Calculations on monoclinic ordered SnSe1.25S0.75 in No. 8 (Cm order with 50% unlike pairs) with r2SCAN+D3(BJ) yield a calculated VBM–CBM gap of 0.91 eV.

With DFT (PBE), we obtain for orthorhombic CoNiB2 in No. 31 (-1.5% uniaxial strain along [100], other dimensions held) a calculated VBM–CBM gap of 0.00 eV.

With LAK, we obtain for rhombohedral MgNiFe4O8 in No. 160 (-2.4% biaxial strain in the (0001) plane, other dimensions held) (remark: not the ground state) a calculated VBM–CBM gap of 0.76 eV. Measurements on MgNiFe4O8 (alloy, Fd-3m) find a band gap of 1.85 eV (nanostructure, diffuse reflectance).

Calculations on orthorhombic YInAlN3 in No. 44 with HSE06@PBE yield a calculated VBM–CBM gap of 2.42 eV.